Relaxed structures from a DFT study of Fe on Al's site in AlP (F-43m)

They can include metastable forms and reference structures, such as a clean host or a free molecule. Learned potentials proposed many of the starting structures, and made any amorphous part.

A periodic cell (Al26FeP27, charge +2, net moment 3 μB), relaxed in HSE06:
54
Lattice="-8.2175 0 8.2175 0 8.2175 8.2175 -8.2175 8.2175 0" pbc="T T T"
Al -2.754 2.733 0.028
Al -5.449 5.482 0.049
Al -5.48 2.763 2.738
Al -2.734 5.46 2.737
Al -2.766 0.067 2.762
Al -0.043 2.735 2.756
Al -8.173 5.48 2.769
Al -5.444 8.187 2.776
P -4.107 4.11 4.109
P -6.838 6.851 4.136
P -9.587 9.583 4.14
Al -5.457 0.067 5.451
Al -8.196 2.734 5.464
Al -2.737 2.763 5.481
Al -10.946 5.486 5.491
Al -5.48 5.458 5.482
Al -0.048 5.489 5.454
Al -8.209 8.216 5.501
Al -2.764 8.201 5.454
Al -5.484 10.952 5.488
P -9.583 6.848 6.849
P -4.135 6.858 6.838
P -12.295 9.58 6.848
P -6.866 4.098 6.856
P -6.85 9.597 6.851
P -9.577 12.334 6.856
Al -5.464 2.735 8.166
Al -8.219 5.486 8.218
Al -2.762 5.489 8.163
Al -10.932 8.214 8.225
Al -5.5 8.218 8.213
Al -8.215 10.956 8.221
Fe -8.216 16.43 8.217
P -9.577 4.095 9.573
P -6.853 6.849 9.582
P -12.298 6.854 9.598
P -15.061 9.525 9.591
P -9.585 9.596 9.585
P -4.136 9.587 9.584
P -12.328 12.325 9.596
P -6.853 12.335 9.581
P -9.585 15.084 9.599
Al -5.492 5.49 10.944
Al -8.222 8.217 10.936
Al -10.945 10.954 10.951
P -9.597 6.858 12.302
P -12.325 9.607 12.325
P -6.852 9.588 12.299
P -15.056 12.325 12.326
P -9.595 12.329 12.327
P -12.326 15.051 12.326
P -9.578 9.527 15.074
P -12.326 12.326 15.057
P -15.052 15.083 15.068

A periodic cell (Al26FeP27, net moment 5 μB), relaxed in HSE06:
54
Lattice="-8.2175 0 8.2175 0 8.2175 8.2175 -8.2175 8.2175 0" pbc="T T T"
Al -5.474 5.477 0.002
Al -2.741 0.01 2.741
Al -5.478 2.741 2.741
Al -8.216 5.476 2.743
P -4.109 4.118 4.108
P -6.846 6.853 4.105
P -9.584 9.594 4.108
Al -5.475 0.009 5.477
Al -8.221 2.735 5.485
Al -2.74 2.741 5.477
Al -10.955 5.473 5.481
Al -5.481 5.482 5.481
Al -0.001 5.477 5.476
Al -8.216 8.217 5.478
Al -5.476 10.954 5.478
P -6.849 4.111 6.847
P -9.587 6.851 6.848
P -4.106 6.854 6.845
P -6.848 9.591 6.849
P -9.588 12.33 6.846
P -12.326 9.594 6.85
Al -10.949 2.735 8.216
Al -5.483 2.737 8.218
Al -8.217 5.478 8.218
Al -2.742 5.478 8.214
Al -10.957 8.217 8.219
Al -5.477 8.217 8.217
Al -8.217 10.959 8.218
Fe -8.215 16.414 8.22
P -9.586 4.111 9.587
P -12.329 6.853 9.59
P -6.848 6.851 9.588
P -15.074 9.583 9.577
P -9.586 9.591 9.586
P -4.109 9.594 9.585
P -12.325 12.325 9.587
P -6.846 12.331 9.589
P -9.595 15.064 9.595
Al -8.215 2.737 10.952
Al -10.953 5.482 10.955
Al -13.698 8.226 10.955
Al -8.218 8.217 10.958
Al -10.957 10.954 10.96
Al -13.696 13.691 10.956
P -9.589 6.853 12.33
P -12.325 9.588 12.328
P -6.851 9.593 12.327
P -15.065 12.326 12.327
P -9.586 12.326 12.328
P -12.325 15.065 12.327
Al -10.951 8.226 13.701
P -9.574 9.58 15.079
P -12.325 12.325 15.067
P -15.057 15.064 15.058

A periodic cell (Al26FeP27, charge -1, net moment 4 μB), relaxed in HSE06:
54
Lattice="-8.2175 0 8.2175 0 8.2175 8.2175 -8.2175 8.2175 0" pbc="T T T"
Al -5.482 2.743 2.74
P -4.109 4.123 4.109
P -6.844 6.852 4.094
P -9.589 9.591 4.104
Al -2.736 2.743 5.478
Al -5.49 5.482 5.484
Al -8.214 8.215 5.468
P -4.103 6.848 6.841
P -9.588 6.853 6.847
P -12.326 9.593 6.844
P -6.851 9.592 6.848
P -9.59 12.341 6.845
P -6.851 4.101 6.851
Al -8.216 5.474 8.218
Al -10.965 8.217 8.222
Al -5.469 8.216 8.214
Al -13.705 10.943 8.241
Al -8.216 10.971 8.218
Al -10.953 13.704 8.242
Fe -8.214 16.419 8.22
P -9.584 4.102 9.584
P -12.332 6.848 9.593
P -6.846 6.853 9.59
P -15.061 9.596 9.588
P -9.583 9.592 9.586
P -4.11 9.593 9.591
P -12.329 12.325 9.585
P -6.845 12.342 9.589
P -9.607 15.061 9.593
Al -13.706 8.25 10.942
Al -16.413 10.942 10.945
Al -8.244 13.709 10.945
Al -10.951 16.415 10.949
Al -10.945 5.481 10.951
Al -8.22 8.215 10.969
Al -10.962 10.957 10.963
Al -13.693 13.688 10.963
P -9.591 6.85 12.341
P -12.325 9.584 12.328
P -6.845 9.591 12.331
P -15.068 12.324 12.327
P -9.584 12.324 12.327
P -12.326 15.07 12.326
Al -10.943 8.249 13.713
Al -8.239 10.94 13.709
Al -13.688 10.958 13.693
Al -16.408 13.708 13.709
Al -10.958 13.688 13.692
Al -13.701 16.414 13.705
P -9.589 9.594 15.068
P -12.32 12.325 15.069
P -15.045 15.06 15.059
Al -10.946 10.941 16.413
Al -13.698 13.703 16.41

A periodic cell (Al26FeP27, charge -2, net moment 3 μB), relaxed in HSE06:
54
Lattice="-8.2175 0 8.2175 0 8.2175 8.2175 -8.2175 8.2175 0" pbc="T T T"
P -4.112 4.119 4.109
P -6.846 6.846 4.09
P -9.593 9.591 4.1
Al -5.486 5.49 5.488
Al -8.214 8.214 5.459
Al -10.951 10.957 5.484
P -6.845 4.099 6.845
P -4.09 6.849 6.848
P -9.588 6.853 6.846
P -12.336 9.592 6.841
P -6.848 9.589 6.849
P -9.589 12.345 6.848
Fe -8.217 0.002 8.218
Al -8.216 5.463 8.216
Al -10.976 8.215 8.22
Al -5.461 8.214 8.218
Al -8.215 10.975 8.219
Al -13.721 10.926 8.261
Al -10.927 13.722 8.27
P -9.587 4.102 9.59
P -12.345 6.847 9.59
P -6.848 6.85 9.591
P -15.087 9.572 9.566
P -9.586 9.589 9.586
P -4.097 9.591 9.591
P -12.328 12.324 9.581
P -6.845 12.347 9.589
P -9.559 15.092 9.56
Al -10.949 5.488 10.95
Al -13.725 8.268 10.928
Al -16.392 10.926 10.932
Al -5.484 10.954 10.95
Al -8.27 13.722 10.927
Al -10.927 16.385 10.928
Al -8.217 8.218 10.977
Al -10.965 10.962 10.969
Al -13.685 13.684 10.966
P -9.586 6.846 12.342
P -12.326 9.581 12.328
P -6.841 9.593 12.339
P -15.073 12.327 12.322
P -9.579 12.325 12.33
P -12.325 15.076 12.328
Al -10.925 8.265 13.724
Al -8.261 10.926 13.724
Al -13.686 10.963 13.686
Al -16.383 13.72 13.726
Al -10.964 13.683 13.689
Al -13.723 16.385 13.726
P -9.567 9.571 15.087
P -12.323 12.324 15.074
P -15.093 15.091 15.092
Al -10.928 10.928 16.394
Al -13.724 13.722 16.382

A periodic cell (Al26FeP27, charge +1, net moment 4 μB), relaxed in HSE06:
54
Lattice="-8.2175 0 8.2175 0 8.2175 8.2175 -8.2175 8.2175 0" pbc="T T T"
Al -5.459 5.465 0.03
Al -2.728 0.048 2.73
Al -5.478 2.74 2.741
Al -2.74 5.476 2.741
Al -8.189 5.463 2.761
P -4.11 4.105 4.107
P -6.838 6.852 4.111
P -9.576 9.592 4.112
Al -5.489 0.047 5.487
Al -2.741 2.742 5.476
Al -8.215 2.751 5.484
Al -10.948 5.49 5.489
Al -5.477 5.476 5.477
Al -0.029 5.465 5.458
Al -8.208 8.215 5.481
P -4.111 6.853 6.837
P -6.843 9.588 6.844
P -9.584 12.313 6.85
P -6.853 4.115 6.851
P -9.585 6.861 6.851
P -12.323 9.591 6.858
Al -10.949 2.749 8.223
Al -5.482 2.753 8.21
Al -8.217 5.491 8.218
Al -2.756 5.466 8.185
Al -10.956 8.214 8.226
Al -5.478 8.216 8.211
Al -8.216 10.94 8.219
Fe -8.213 16.424 8.222
P -9.583 4.115 9.583
P -12.325 6.852 9.598
P -6.849 6.86 9.585
P -15.083 9.573 9.572
P -9.592 9.588 9.591
P -4.111 9.592 9.577
P -12.329 12.329 9.596
P -6.85 12.316 9.585
P -9.575 15.029 9.577
Al -5.484 5.492 10.949
Al -8.222 2.754 10.954
Al -13.694 8.225 10.96
Al -8.225 8.215 10.954
Al -10.958 10.954 10.96
P -9.597 6.853 12.324
P -12.325 9.589 12.328
P -6.86 9.591 12.324
P -15.055 12.329 12.323
P -9.596 12.329 12.331
P -12.324 15.072 12.328
Al -10.954 8.226 13.697
Al -13.691 10.954 13.695
P -9.564 9.567 15.086
P -12.321 12.328 15.058
P -15.078 15.03 15.076

A periodic cell (Al26FeP27, charge +3, net moment 2 μB), relaxed in HSE06 with forces of up to 0.13 eV/Å left:
54
Lattice="-8.2175 0 8.2175 0 8.2175 8.2175 -8.2175 8.2175 0" pbc="T T T"
Al -2.728 2.737 0.017
Al -5.464 5.468 0.054
Al -5.466 2.757 2.734
Al -2.759 0.074 2.767
Al -0.047 2.748 2.754
Al -8.166 5.456 2.785
Al -5.459 8.204 2.775
P -4.105 4.113 4.11
P -6.85 6.854 4.138
P -9.583 9.591 4.135
Al -5.462 0.077 5.447
Al -0.063 5.466 5.439
Al -8.184 2.746 5.464
Al -2.745 2.752 5.481
Al -10.948 5.471 5.493
Al -5.467 5.485 5.478
Al -8.225 8.226 5.505
Al -5.489 10.958 5.49
P -6.847 4.112 6.844
P -4.11 6.86 6.842
P -9.583 12.323 6.849
P -9.594 6.831 6.859
P -12.317 9.592 6.854
P -6.851 9.58 6.86
Al -5.483 2.74 8.176
Al -8.214 5.483 8.215
Al -2.753 5.473 8.16
Al -10.951 8.226 8.214
Al -5.478 8.23 8.22
Al -8.218 10.962 8.218
Fe -8.22 16.421 8.223
P -9.59 4.111 9.583
P -6.843 6.837 9.576
P -12.326 6.855 9.593
P -15.081 9.541 9.6
P -9.588 9.579 9.581
P -4.113 9.598 9.579
P -12.321 12.322 9.594
P -6.855 12.319 9.59
P -9.572 15.059 9.619
Al -5.49 5.477 10.942
Al -8.206 8.228 10.929
Al -10.961 5.484 10.95
Al -10.944 10.955 10.951
P -9.591 6.862 12.3
P -12.329 9.603 12.33
P -6.852 9.597 12.299
P -15.057 12.323 12.326
P -9.596 12.318 12.332
P -12.326 15.042 12.328
Al -10.965 8.219 13.671
P -15.067 15.063 15.044
P -9.549 9.537 15.065
P -12.335 12.322 15.067

A periodic cell (Al26FeP27, charge -3, net moment 2 μB), relaxed in HSE06:
54
Lattice="-8.2175 0 8.2175 0 8.2175 8.2175 -8.2175 8.2175 0" pbc="T T T"
P -4.109 4.112 4.105
P -6.848 6.854 4.099
P -9.586 9.594 4.101
Al -5.489 5.486 5.484
Al -8.208 8.216 5.469
Al -10.95 10.947 5.485
P -6.842 4.105 6.841
P -4.099 6.853 6.849
P -12.339 9.592 6.85
P -6.843 9.601 6.841
P -9.588 12.337 6.848
P -9.584 6.852 6.854
Fe -8.219 0.003 8.217
Al -8.213 5.454 8.219
Al -10.961 8.216 8.222
Al -5.479 8.215 8.214
Al -8.212 10.963 8.22
Al -13.729 10.933 8.267
Al -10.922 13.719 8.259
P -9.589 4.102 9.601
P -12.337 6.854 9.584
P -6.852 6.853 9.582
P -15.077 9.571 9.57
P -9.588 9.598 9.598
P -4.093 9.592 9.579
P -12.323 12.332 9.577
P -6.846 12.339 9.59
P -9.569 15.086 9.571
Al -13.731 8.256 10.933
Al -16.378 10.926 10.931
Al -5.488 10.943 10.949
Al -8.256 13.723 10.927
Al -10.928 16.391 10.934
Al -10.948 5.487 10.953
Al -8.213 8.215 10.971
Al -10.961 10.961 10.974
Al -13.699 13.683 10.958
P -9.584 6.851 12.339
P -12.326 9.576 12.324
P -6.849 9.597 12.341
P -15.078 12.338 12.322
P -9.572 12.335 12.329
P -12.325 15.069 12.327
Al -10.926 8.253 13.718
Al -8.265 10.93 13.728
Al -13.695 10.96 13.678
Al -16.387 13.72 13.728
Al -10.955 13.679 13.697
Al -13.725 16.39 13.72
P -9.578 9.573 15.078
P -12.332 12.329 15.074
P -15.084 15.088 15.085
Al -10.922 10.936 16.387
Al -13.733 13.72 16.393

A periodic cell (Al26FeP27, charge +3, net moment 4 μB), relaxed in HSE06:
54
Lattice="-8.2175 0 8.2175 0 8.2175 8.2175 -8.2175 8.2175 0" pbc="T T T"
Al -2.743 2.735 0.016
Al -5.455 5.485 0.038
Al -0.035 2.737 2.748
Al -5.482 2.761 2.736
Al -2.735 5.476 2.74
Al -2.766 0.063 2.762
Al -8.183 5.483 2.766
Al -5.445 8.202 2.773
P -4.106 4.104 4.112
P -6.842 6.847 4.125
P -9.585 9.585 4.126
Al -5.456 0.063 5.451
Al -8.207 2.736 5.471
Al -2.732 2.757 5.484
Al -10.945 5.483 5.491
Al -5.479 5.476 5.481
Al -0.04 5.49 5.458
Al -8.218 8.223 5.494
Al -5.49 10.962 5.492
P -6.853 4.09 6.844
P -4.123 6.854 6.84
P -12.308 9.585 6.849
P -9.58 6.831 6.856
P -6.856 9.581 6.858
P -9.582 12.34 6.852
Al -5.472 2.736 8.177
Al -8.216 5.471 8.218
Al -2.758 5.492 8.172
Al -10.942 8.223 8.217
Al -5.49 8.226 8.222
Fe -0.002 8.218 8.216
Al -8.215 10.979 8.22
P -9.588 4.09 9.583
P -12.31 6.846 9.594
P -6.857 6.836 9.578
P -15.059 9.522 9.597
P -9.577 9.581 9.578
P -4.123 9.592 9.583
P -12.326 12.318 9.592
P -6.85 12.339 9.586
P -9.586 15.08 9.604
Al -5.494 5.485 10.942
Al -8.213 8.227 10.945
Al -10.943 10.961 10.947
P -9.593 6.853 12.313
P -12.327 9.603 12.327
P -6.852 9.593 12.312
P -15.06 12.319 12.327
P -9.594 12.32 12.324
P -12.327 15.041 12.325
Al -10.977 8.218 13.674
P -9.582 9.529 15.066
P -12.328 12.318 15.061
P -15.05 15.081 15.065

A periodic cell (Al26FeP27, charge +2, net moment 3 μB), relaxed in DD-RSH-CAM with forces of up to 0.12 eV/Å left:
54
Lattice="-8.2175 0 8.2175 0 8.2175 8.2175 -8.2175 8.2175 0" pbc="T T T"
Al -2.74 2.741 0.014
Al -5.459 5.476 0.029
Al -5.478 2.744 2.742
Al -0.037 2.747 2.741
Al -2.744 5.481 2.748
Al -2.767 0.048 2.76
Al -8.187 5.474 2.761
Al -5.443 8.197 2.771
P -4.108 4.105 4.111
P -6.848 6.855 4.119
P -9.577 9.584 4.12
Al -5.46 0.046 5.453
Al -8.21 2.742 5.478
Al -2.739 2.743 5.474
Al -10.944 5.483 5.49
Al -5.474 5.481 5.472
Al -0.033 5.482 5.463
Al -8.215 8.216 5.496
Al -2.756 8.21 5.462
Al -5.485 10.956 5.493
P -6.848 4.111 6.838
P -4.123 6.858 6.846
P -9.586 12.326 6.848
P -9.581 6.843 6.857
P -12.313 9.586 6.855
P -6.853 9.592 6.853
Al -5.478 2.744 8.174
Al -8.217 5.472 8.217
Al -2.754 5.485 8.173
Al -10.94 8.219 8.222
Al -5.494 8.22 8.219
Al -8.213 10.965 8.22
Fe -8.22 16.424 8.212
P -9.595 4.112 9.586
P -12.312 6.85 9.585
P -6.858 6.846 9.579
P -15.031 9.573 9.628
P -9.579 9.594 9.581
P -4.118 9.591 9.577
P -12.327 12.32 9.594
P -6.844 12.328 9.59
P -9.617 15.049 9.635
Al -5.496 5.487 10.94
Al -8.217 8.222 10.944
Al -10.942 10.953 10.95
P -9.585 6.857 12.315
P -12.324 9.605 12.329
P -6.859 9.593 12.319
P -15.06 12.32 12.325
P -9.59 12.323 12.327
P -12.328 15.046 12.326
P -9.604 9.568 15.048
P -15.022 15.049 15.038
P -12.32 12.321 15.062

A periodic cell (Al26FeP27, net moment 5 μB), relaxed in DD-RSH-CAM with forces of up to 0.12 eV/Å left:
54
Lattice="-8.2175 0 8.2175 0 8.2175 8.2175 -8.2175 8.2175 0" pbc="T T T"
Al -5.468 5.47 0.002
Al -2.747 0.007 2.748
Al -5.477 2.74 2.742
Al -8.216 5.47 2.749
P -4.109 4.118 4.108
P -6.846 6.852 4.107
P -9.586 9.593 4.108
Al -5.469 0.006 5.471
Al -8.219 2.743 5.477
Al -2.74 2.741 5.476
Al -10.955 5.475 5.481
Al -5.48 5.481 5.48
Al -0.001 5.47 5.47
Al -8.216 8.217 5.478
Al -5.477 10.954 5.479
P -6.848 4.112 6.848
P -9.586 6.852 6.848
P -4.108 6.853 6.846
P -12.326 9.594 6.849
P -6.849 9.59 6.85
P -9.589 12.33 6.846
Al -10.958 2.743 8.218
Al -5.475 2.745 8.218
Al -8.217 5.478 8.218
Al -2.748 5.471 8.215
Al -10.957 8.217 8.218
Al -5.477 8.217 8.218
Al -8.217 10.959 8.218
Fe -8.215 16.416 8.22
P -9.587 4.112 9.587
P -12.327 6.852 9.589
P -6.848 6.852 9.588
P -15.053 9.604 9.599
P -9.585 9.591 9.585
P -4.109 9.594 9.586
P -12.325 12.326 9.591
P -6.846 12.33 9.589
P -9.612 15.046 9.612
Al -8.216 2.745 10.96
Al -10.954 5.481 10.956
Al -13.69 8.222 10.962
Al -8.217 8.217 10.958
Al -10.956 10.953 10.958
Al -13.696 13.692 10.956
P -9.588 6.852 12.328
P -12.325 9.593 12.328
P -6.849 9.593 12.327
P -15.061 12.327 12.327
P -9.591 12.327 12.327
P -12.326 15.061 12.327
Al -10.959 8.222 13.693
P -15.04 15.046 15.041
P -9.596 9.602 15.056
P -12.326 12.326 15.063

A periodic cell (Al26FeP27, charge -1, net moment 4 μB), relaxed in DD-RSH-CAM:
54
Lattice="-8.2175 0 8.2175 0 8.2175 8.2175 -8.2175 8.2175 0" pbc="T T T"
P -4.109 4.107 4.108
P -6.857 6.853 4.105
P -9.59 9.595 4.098
Al -5.478 5.488 5.476
Al -8.223 8.223 5.473
Al -10.949 10.955 5.485
P -6.841 4.112 6.839
P -9.586 6.843 6.844
P -12.334 9.595 6.846
P -6.843 9.594 6.844
P -9.585 12.338 6.85
P -4.109 6.854 6.853
Al -8.217 5.464 8.218
Al -10.958 8.22 8.211
Al -5.475 8.22 8.225
Al -13.707 10.951 8.24
Al -8.218 10.96 8.218
Al -10.956 13.7 8.241
Fe -8.215 16.427 8.219
P -9.592 4.111 9.597
P -6.848 6.843 9.59
P -12.325 6.856 9.582
P -15.025 9.614 9.619
P -9.591 9.593 9.592
P -4.101 9.596 9.589
P -12.329 12.325 9.579
P -6.851 12.338 9.584
P -9.629 15.038 9.614
Al -16.409 10.945 10.943
Al -8.243 13.706 10.945
Al -10.957 5.488 10.96
Al -13.7 8.236 10.954
Al -8.21 8.222 10.963
Al -10.963 10.964 10.968
Al -5.486 10.954 10.95
Al -13.69 13.684 10.964
Al -10.953 16.412 10.951
P -9.579 6.853 12.33
P -12.324 9.58 12.327
P -6.845 9.595 12.338
P -15.078 12.327 12.325
P -9.572 12.327 12.329
P -12.326 15.073 12.327
Al -10.951 8.235 13.702
Al -8.242 10.945 13.713
Al -13.687 10.963 13.687
Al -16.408 13.706 13.707
Al -10.96 13.683 13.69
Al -13.699 16.412 13.703
P -9.626 9.613 15.036
P -15.023 15.036 15.039
P -12.322 12.324 15.075
Al -10.944 10.951 16.413
Al -13.695 13.7 16.413

A periodic cell (Al26FeP27, charge -2, net moment 3 μB), relaxed in DD-RSH-CAM:
54
Lattice="-8.2175 0 8.2175 0 8.2175 8.2175 -8.2175 8.2175 0" pbc="T T T"
P -4.106 4.113 4.109
P -6.848 6.857 4.095
P -9.585 9.594 4.099
Al -5.487 5.486 5.477
Al -8.215 8.214 5.473
Al -10.946 10.947 5.483
P -6.841 4.115 6.842
P -4.1 6.848 6.845
P -9.59 6.853 6.85
P -12.335 9.594 6.849
P -6.841 9.6 6.839
P -9.589 12.337 6.849
Al -8.217 5.468 8.22
Al -10.959 8.215 8.224
Al -5.472 8.215 8.211
Al -13.709 10.953 8.242
Al -8.218 10.954 8.216
Al -10.946 13.696 8.241
Fe -8.216 16.43 8.219
P -9.594 4.112 9.594
P -12.336 6.852 9.588
P -6.841 6.855 9.585
P -15.039 9.632 9.615
P -9.593 9.599 9.598
P -4.102 9.594 9.59
P -12.327 12.329 9.577
P -6.848 12.335 9.584
P -9.612 15.027 9.617
Al -13.711 8.24 10.944
Al -16.411 10.953 10.948
Al -10.941 16.409 10.946
Al -10.948 5.488 10.956
Al -8.221 8.21 10.964
Al -10.963 10.959 10.971
Al -5.488 10.95 10.954
Al -13.694 13.683 10.96
Al -8.237 13.694 10.953
P -9.589 6.855 12.341
P -12.325 9.573 12.327
P -6.848 9.591 12.332
P -15.074 12.332 12.323
P -9.577 12.331 12.332
P -12.327 15.08 12.326
Al -10.94 8.239 13.712
Al -13.687 10.958 13.683
Al -8.238 10.952 13.705
Al -16.414 13.695 13.702
Al -10.957 13.683 13.694
Al -13.71 16.41 13.708
P -9.612 9.632 15.038
P -15.039 15.027 15.037
P -12.325 12.328 15.076
Al -10.944 10.95 16.412
Al -13.704 13.695 16.412

A periodic cell (Al26FeP27, charge +1, net moment 4 μB), relaxed in DD-RSH-CAM:
54
Lattice="-8.2175 0 8.2175 0 8.2175 8.2175 -8.2175 8.2175 0" pbc="T T T"
Al -5.458 5.464 0.021
Al -2.739 0.038 2.74
Al -5.479 2.741 2.74
Al -2.739 5.476 2.74
Al -8.198 5.463 2.761
P -4.11 4.104 4.107
P -6.839 6.848 4.11
P -9.58 9.59 4.111
Al -5.478 0.037 5.477
Al -2.74 2.743 5.477
Al -8.216 2.755 5.477
Al -10.949 5.492 5.487
Al -5.477 5.476 5.478
Al -0.019 5.465 5.458
Al -8.209 8.216 5.478
P -4.111 6.848 6.838
P -6.844 9.587 6.845
P -9.586 12.316 6.848
P -6.852 4.113 6.851
P -9.585 6.861 6.851
P -12.325 9.59 6.853
Al -10.957 2.754 8.221
Al -5.475 2.757 8.213
Al -8.217 5.49 8.218
Al -2.757 5.465 8.196
Al -10.959 8.216 8.225
Al -5.476 8.217 8.212
Al -8.216 10.945 8.219
Fe -8.214 16.425 8.221
P -9.584 4.113 9.584
P -12.325 6.848 9.597
P -6.849 6.86 9.585
P -15.055 9.597 9.598
P -9.591 9.586 9.59
P -4.11 9.591 9.581
P -12.33 12.328 9.598
P -6.848 12.318 9.586
P -9.605 15.017 9.606
Al -8.22 2.758 10.961
Al -5.483 5.494 10.95
Al -13.687 8.223 10.966
Al -8.224 8.216 10.957
Al -10.957 10.956 10.959
P -9.596 6.849 12.325
P -12.325 9.593 12.327
P -6.855 9.59 12.325
P -15.053 12.328 12.323
P -9.598 12.328 12.331
P -12.325 15.065 12.327
Al -10.962 8.224 13.69
Al -13.693 10.956 13.696
P -15.047 15.017 15.047
P -9.593 9.592 15.059
P -12.321 12.327 15.056

A periodic cell (Al26FeP27, charge +3, net moment 2 μB), relaxed in DD-RSH-CAM with forces of up to 0.14 eV/Å left:
54
Lattice="-8.2175 0 8.2175 0 8.2175 8.2175 -8.2175 8.2175 0" pbc="T T T"
Al -2.732 2.744 0.011
Al -5.46 5.459 0.054
Al -5.466 2.754 2.731
Al -2.758 0.068 2.76
Al -0.038 2.749 2.75
Al -8.177 5.452 2.783
Al -5.46 8.212 2.771
P -4.104 4.111 4.111
P -6.853 6.853 4.133
P -9.583 9.593 4.131
Al -0.054 5.462 5.441
Al -5.463 0.069 5.453
Al -8.194 2.745 5.466
Al -2.743 2.747 5.481
Al -10.946 5.472 5.495
Al -5.467 5.489 5.472
Al -8.225 8.225 5.498
Al -5.493 10.956 5.49
P -6.846 4.114 6.839
P -4.112 6.861 6.841
P -9.583 12.321 6.848
P -9.593 6.833 6.861
P -12.316 9.592 6.855
P -6.856 9.579 6.863
Al -5.478 2.747 8.175
Al -8.21 5.482 8.21
Al -2.759 5.467 8.156
Al -10.951 8.225 8.213
Al -5.477 8.231 8.217
Al -8.22 10.961 8.219
Fe -8.219 16.427 8.222
P -9.589 4.114 9.585
P -6.848 6.839 9.577
P -12.328 6.855 9.596
P -15.044 9.587 9.623
P -9.59 9.577 9.585
P -4.114 9.598 9.577
P -12.321 12.323 9.602
P -6.857 12.318 9.593
P -9.61 15.015 9.643
Al -10.958 5.488 10.946
Al -5.493 5.48 10.94
Al -8.204 8.23 10.932
Al -10.942 10.953 10.952
P -9.592 6.86 12.308
P -12.331 9.604 12.334
P -6.85 9.598 12.305
P -15.056 12.324 12.324
P -9.597 12.317 12.337
P -12.324 15.04 12.327
Al -10.961 8.231 13.675
P -9.581 9.577 15.048
P -15.027 15.016 15.019
P -12.335 12.321 15.065

A periodic cell (Al26FeP27, charge -3, net moment 2 μB), relaxed in DD-RSH-CAM:
54
Lattice="-8.2175 0 8.2175 0 8.2175 8.2175 -8.2175 8.2175 0" pbc="T T T"
P -4.108 4.118 4.11
P -6.847 6.854 4.1
P -9.588 9.589 4.104
Al -5.485 5.482 5.484
Al -8.213 8.213 5.475
Al -10.952 10.951 5.483
P -6.846 4.109 6.848
P -9.587 6.855 6.849
P -4.099 6.85 6.846
P -12.331 9.591 6.846
P -6.846 9.595 6.845
P -9.587 12.338 6.848
Fe -8.217 0.008 8.219
Al -8.214 5.473 8.22
Al -10.964 8.212 8.222
Al -5.471 8.213 8.212
Al -13.699 10.95 8.245
Al -8.216 10.958 8.219
Al -10.95 13.696 8.245
P -9.589 4.11 9.586
P -12.335 6.851 9.587
P -6.845 6.859 9.588
P -15.032 9.633 9.624
P -9.589 9.594 9.588
P -4.106 9.588 9.591
P -12.328 12.331 9.586
P -6.847 12.34 9.585
P -9.609 15.031 9.613
Al -10.944 16.405 10.946
Al -10.952 5.481 10.952
Al -13.703 8.242 10.95
Al -8.221 8.213 10.964
Al -16.412 10.95 10.953
Al -10.961 10.955 10.964
Al -5.481 10.954 10.953
Al -13.694 13.688 10.96
Al -8.242 13.696 10.954
P -9.589 6.851 12.334
P -12.324 9.588 12.327
P -6.841 9.587 12.33
P -15.069 12.33 12.323
P -9.584 12.329 12.331
P -12.327 15.079 12.325
Al -10.946 8.24 13.705
Al -8.238 10.947 13.698
Al -13.69 10.956 13.691
Al -16.409 13.696 13.701
Al -10.959 13.691 13.694
Al -13.706 16.403 13.711
P -9.62 9.635 15.03
P -15.043 15.03 15.041
P -12.321 12.33 15.066
Al -10.955 10.947 16.412
Al -13.699 13.696 16.407

A periodic cell (Al26FeP27, charge +3, net moment 4 μB), relaxed in DD-RSH-CAM with forces of up to 0.11 eV/Å left:
54
Lattice="-8.2175 0 8.2175 0 8.2175 8.2175 -8.2175 8.2175 0" pbc="T T T"
Al -2.74 2.739 0.013
Al -5.457 5.483 0.027
Al -0.036 2.742 2.744
Al -5.482 2.756 2.737
Al -2.764 0.047 2.757
Al -8.192 5.481 2.762
Al -5.448 8.21 2.769
P -4.105 4.101 4.112
P -6.847 6.849 4.119
P -9.584 9.58 4.122
Al -5.461 0.046 5.455
Al -8.211 2.74 5.476
Al -2.733 2.75 5.483
Al -10.947 5.483 5.488
Al -5.476 5.487 5.476
Al -0.032 5.488 5.462
Al -8.218 8.224 5.495
Al -5.488 10.964 5.492
P -6.849 4.1 6.839
P -4.12 6.854 6.844
P -12.312 9.58 6.85
P -9.582 6.83 6.854
P -6.854 9.583 6.856
P -9.583 12.333 6.851
Al -5.475 2.741 8.175
Al -8.217 5.475 8.218
Al -2.755 5.489 8.178
Al -10.941 8.225 8.217
Al -5.49 8.228 8.222
Fe -0.002 8.213 8.214
Al -8.214 10.977 8.22
P -9.594 4.1 9.587
P -12.315 6.847 9.588
P -6.856 6.835 9.58
P -15.033 9.568 9.623
P -9.579 9.584 9.58
P -4.119 9.589 9.582
P -12.329 12.314 9.59
P -6.848 12.334 9.586
P -9.613 15.046 9.631
Al -5.493 5.485 10.943
Al -8.213 8.23 10.945
Al -10.942 10.963 10.949
Al -10.957 5.488 10.961
P -9.588 6.853 12.317
P -12.325 9.601 12.328
P -6.853 9.589 12.318
P -15.065 12.315 12.324
P -9.588 12.316 12.328
P -12.327 15.043 12.325
Al -10.971 8.225 13.681
P -9.602 9.566 15.048
P -15.024 15.046 15.039
P -12.323 12.313 15.065
